DFT results

[PET-OMat-S (machine-learned potential)] triclinic ordered Si0.75Ge2.25N4 (P1, triclinic) (remark: doubtful: the cell isn't fully relaxed): Voigt–Reuss–Hill shear modulus = 97.58 GPa, VRH Young's modulus = 246.7 GPa, maximum zone-centre phonon frequency ω_max of the modelled cell = 916.3 cm^-1, mixing energy relative to Ge3N4 and Si3N4 in the P31c structure = 1.137 meV atom⁻¹, ν_VRH = 0.264, isotropic aggregate V_P = 8.067 km s⁻¹
[DFT (PBEsol)] cubic calcium titanium trioxide: Voigt–Reuss–Hill shear modulus = 110.9 GPa, VRH Young's modulus = 278.6 GPa, elastic stiffness constant C11 = 367.2 GPa, elastic stiffness constant C12 = 101.7 GPa, elastic stiffness constant C44 = 98.33 GPa, ν_VRH = 0.256; vs expt.: CaTiO3 (Pnma): shear modulus = 105.5 GPa (polycrystal, pulse-echo ultrasonics); CaTiO3 (perovskite, Pnma): Poisson's ratio = 0.25
[PET-OMAD-S (machine-learned potential)] rhombohedral Zr3CP (R3c, rhombohedral): Voigt–Reuss–Hill shear modulus = 68.82 GPa, VRH Young's modulus = 178.6 GPa, elastic stiffness constant C11 = 231.4 GPa, elastic stiffness constant C12 = 123.6 GPa, elastic stiffness constant C13 = 99.39 GPa, elastic stiffness constant C33 = 217.4 GPa
[MACE-MPA-0 (machine-learned potential)] Zr2GeSi3N8 (Pm): Voigt–Reuss–Hill shear modulus = 55.30 GPa, VRH Young's modulus = 142.6 GPa, maximum zone-centre phonon frequency ω_max of the modelled cell = 848.0 cm^-1, ν_VRH = 0.289, isotropic aggregate V_P = 6.599 km s⁻¹, transverse wave speed c_T in a polycrystalline solid = 3.592 km s⁻¹
[MACE-MPA-0+D3(BJ) (machine-learned potential)] monoclinic ordered BiBr1.5I1.5 (Cm, monoclinic): Voigt–Reuss–Hill shear modulus = 4.49 GPa, VRH Young's modulus = 11.25 GPa, ν_VRH = 0.252
[MACE-MPA-0 (machine-learned potential)] monoclinic Ta2AsPO10 (C2, monoclinic): Voigt–Reuss–Hill shear modulus = 39.25 GPa, VRH Young's modulus = 98.25 GPa, maximum zone-centre phonon frequency ω_max of the modelled cell = 1076 cm^-1, mixing energy relative to TaPO5 and TaAsO5 in the C2/c structure = 0.433 meV atom⁻¹, ν_VRH = 0.252, isotropic aggregate V_P = 4.730 km s⁻¹
[SevenNet-l3i5 (machine-learned potential)] tetragonal NiIn2 (I4/mcm, tetragonal): Voigt–Reuss–Hill shear modulus = 22.76 GPa, VRH Young's modulus = 62.46 GPa, elastic stiffness constant C11 = 117.3 GPa, elastic stiffness constant C12 = 70.21 GPa, elastic stiffness constant C13 = 61.09 GPa, elastic stiffness constant C33 = 115.0 GPa
[PET-MAD-S 1.6 (machine-learned potential)] monoclinic Al6PAs5 (Pm, monoclinic): Voigt–Reuss–Hill shear modulus = 40.94 GPa, VRH Young's modulus = 102.7 GPa, maximum zone-centre phonon frequency ω_max of the modelled cell = 414.2 cm^-1, ν_VRH = 0.254, Vickers hardness (empirical model) = 6.183 GPa, isotropic aggregate V_P = 5.967 km s⁻¹
[PET-OMAD-S+D3(BJ) (machine-learned potential)] monoclinic Bi2Sb2S3Te3 (Cm, monoclinic): Voigt–Reuss–Hill shear modulus = 12.38 GPa, VRH Young's modulus = 33.65 GPa, ν_VRH = 0.359, isotropic aggregate V_P = 2.792 km s⁻¹, transverse wave speed c_T in a polycrystalline solid = 1.308 km s⁻¹, elastic-constant Debye temperature T_D = 147.7 K
[DFT (PBE)] rhombohedral In3Al2As4Sb (R3m, rhombohedral): Voigt–Reuss–Hill shear modulus = 17.81 GPa, VRH Young's modulus = 47.84 GPa, elastic stiffness constant C11 = 73.64 GPa, elastic stiffness constant C12 = 49.48 GPa, elastic stiffness constant C13 = 27.33 GPa, elastic stiffness constant C33 = 101.8 GPa
[PET-MAD-S 1.6 (machine-learned potential)] monoclinic CaMgZn2Sn2Se8 (C2, monoclinic): Voigt–Reuss–Hill shear modulus = 11.93 GPa, VRH Young's modulus = 31.34 GPa, maximum zone-centre phonon frequency ω_max of the modelled cell = 281.3 cm^-1, ν_VRH = 0.313, isotropic aggregate V_P = 3.160 km s⁻¹, transverse wave speed c_T in a polycrystalline solid = 1.647 km s⁻¹
[PET-OMAD-S (machine-learned potential)] monoclinic ordered Sc0.8Al0.2N (C2/m, monoclinic): Voigt–Reuss–Hill shear modulus = 156.3 GPa, VRH Young's modulus = 375.3 GPa, ν_VRH = 0.200, isotropic aggregate V_P = 9.810 km s⁻¹, transverse wave speed c_T in a polycrystalline solid = 6.005 km s⁻¹, elastic-constant Debye temperature T_D = 898.5 K
[PET-OMAD-S (machine-learned potential)] Cd6SeS5 (P31m): Voigt–Reuss–Hill shear modulus = 16.13 GPa, VRH Young's modulus = 44.35 GPa, maximum zone-centre phonon frequency ω_max of the modelled cell = 291.2 cm^-1, mixing energy relative to CdSe and CdS in the P63mc structure = 1.685 meV atom⁻¹, ν_VRH = 0.374, isotropic aggregate V_P = 4.009 km s⁻¹
[MACE-MPA-0 (machine-learned potential)] orthorhombic ScVTa2O8 (Imm2, orthorhombic): Voigt–Reuss–Hill shear modulus = 89.59 GPa, VRH Young's modulus = 233.8 GPa, maximum zone-centre phonon frequency ω_max of the modelled cell = 801.9 cm^-1, mixing energy relative to VTaO4 and ScTaO4 in the I41md structure = -1.112 meV atom⁻¹, ν_VRH = 0.305, isotropic aggregate V_P = 6.842 km s⁻¹
[PET-OMat-S (machine-learned potential)] rhombohedral Hf2ZrCN (R3m, rhombohedral): Voigt–Reuss–Hill shear modulus = 96.00 GPa, VRH Young's modulus = 242.6 GPa, elastic stiffness constant C11 = 351.6 GPa, elastic stiffness constant C12 = 83.85 GPa, elastic stiffness constant C13 = 85.03 GPa, elastic stiffness constant C33 = 329.3 GPa
[PET-MAD-S 1.6 (machine-learned potential)] rhombohedral NaScNCl (R3m, rhombohedral): Voigt–Reuss–Hill shear modulus = 48.29 GPa, VRH Young's modulus = 117.2 GPa, ν_VRH = 0.213, isotropic aggregate V_P = 6.583 km s⁻¹, transverse wave speed c_T in a polycrystalline solid = 3.973 km s⁻¹, elastic-constant Debye temperature T_D = 519.7 K
[DFT (PBE)] trigonal Al2NP (P3m1, trigonal) (remark: doubtful): Voigt–Reuss–Hill shear modulus = 56.43 GPa, VRH Young's modulus = 144.8 GPa, elastic stiffness constant C11 = 178.7 GPa, elastic stiffness constant C12 = 75.88 GPa, elastic stiffness constant C13 = 64.00 GPa, elastic stiffness constant C33 = 241.9 GPa
[DFT (PBE)] tetragonal TaPO5 (P4/nmm, tetragonal): Voigt–Reuss–Hill shear modulus = 66.11 GPa, VRH Young's modulus = 167.4 GPa, elastic stiffness constant C11 = 335.3 GPa, elastic stiffness constant C12 = 54.22 GPa, elastic stiffness constant C13 = 65.30 GPa, elastic stiffness constant C33 = 130.7 GPa
[r2SCAN meta-GGA] cubic strontium titanium trioxide (Pm-3m, cubic): Voigt–Reuss–Hill shear modulus = 122.3 GPa, VRH Young's modulus = 302.0 GPa, elastic stiffness constant C11 = 352.8 GPa, elastic stiffness constant C12 = 107.8 GPa, elastic stiffness constant C44 = 122.2 GPa, ν_VRH = 0.234; vs expt.: shear modulus = 116.78 GPa (perovskite, 298 K, Hill average of single-crystal elastic constants, ultrasonic pulse), Young's modulus = 267 GPa, C11 = 315.6 GPa (cubic, single crystal, 298 K), C12 = 103 GPa (cubic perovskite), C44 = 123.6 GPa (single crystal, 293 K, ultrasonic), Poisson's ratio = 0.226 (perovskite, 298 K, Hill average of single-crystal elastic constants, ultrasonic pulse)
[MACE-MPA-0 (machine-learned potential)] monoclinic ScAlGa2O6 (Cm, monoclinic): Voigt–Reuss–Hill shear modulus = 35.82 GPa, VRH Young's modulus = 98.80 GPa, maximum zone-centre phonon frequency ω_max of the modelled cell = 727.4 cm^-1, mixing energy relative to ScGa3O6 and ScAl3O6 in the Cm structure = -7.921 meV atom⁻¹, ν_VRH = 0.379, isotropic aggregate V_P = 6.211 km s⁻¹
[MACE-MPA-0+D3(BJ) (machine-learned potential)] triclinic H5AsP2O10 (P-1, triclinic): Voigt–Reuss–Hill shear modulus = 24.35 GPa, VRH Young's modulus = 59.75 GPa, maximum zone-centre phonon frequency ω_max of the modelled cell = 3393 cm^-1, mixing energy relative to H5As3O10 and H5P3O10 in the P-1 structure = -59.80 meV atom⁻¹, ν_VRH = 0.227
[PET-MAD-S 1.6+D3(BJ) (machine-learned potential)] rhombohedral ordered GaAs0.8Sb0.2 (R3m, rhombohedral): Voigt–Reuss–Hill shear modulus = 38.56 GPa, VRH Young's modulus = 95.83 GPa, elastic stiffness constant C11 = 118.8 GPa, elastic stiffness constant C12 = 36.01 GPa, elastic stiffness constant C13 = 29.47 GPa, elastic stiffness constant C33 = 131.4 GPa
[PET-OMAD-S (machine-learned potential)] cubic LaAg2 (Fd-3m, cubic): Voigt–Reuss–Hill shear modulus = 14.42 GPa, VRH Young's modulus = 40.50 GPa, elastic stiffness constant C11 = 90.33 GPa, elastic stiffness constant C12 = 60.69 GPa, elastic stiffness constant C44 = 14.16 GPa, ν_VRH = 0.404
[PET-OMAD-S (machine-learned potential)] tetragonal Ag2TlInI4 (I422, tetragonal): Voigt–Reuss–Hill shear modulus = 7.74 GPa, VRH Young's modulus = 20.79 GPa, maximum zone-centre phonon frequency ω_max of the modelled cell = 132.6 cm^-1, mixing energy relative to AgTlI2 and AgInI2 in the I4/mcm structure = 0.165 meV atom⁻¹, ν_VRH = 0.343, isotropic aggregate V_P = 2.172 km s⁻¹